Simulation summary

formula; symmetry; system; theory; result; expt.
C6H8N2; P21/c; -; PET-MAD-S 1.6+D3(BJ) (machine-learned potential); volume 8.6 Å³ per atom; volume = 9.22 Å³/atom (183 K, diffraction)
W5MoN6; P3m1; +1% equibiaxial strain in (0001); DFT-PBEsol; volume 11.7 Å³ per atom; -
CrMn2Fe; Fm-3m; -; PET-OMat-S (machine-learned potential); lowest optical phonon at the zone centre (negative if imaginary) 220.7 cm⁻¹; -
ZnSe; P-3m1; -; r²SCAN+rVV10; calculated smallest direct gap 1.918 eV; ZnSe (F-43m): band gap = 2.67 eV (300 K, direct)
TiTe2; P6_3/mmc; -; r²SCAN+D3(BJ); formation energy -0.72 eV per atom; TiTe2 (P-3m1): formation enthalpy = -50.9 kcal/mol
SnF2O3S2; P3_121; -; rev-vdW-DF2; volume 15.5 Å³ per atom; -
SnC6Si; Amm2; -; DFT-PBEsol; volume 17.3 Å³ per atom; -
Ga5Al3Te3Se5; P3m1; +2.4% shear strain between [11-20] and [1-100]; r²SCAN+D3(BJ); mean electron effective mass 0.51 electron masses; -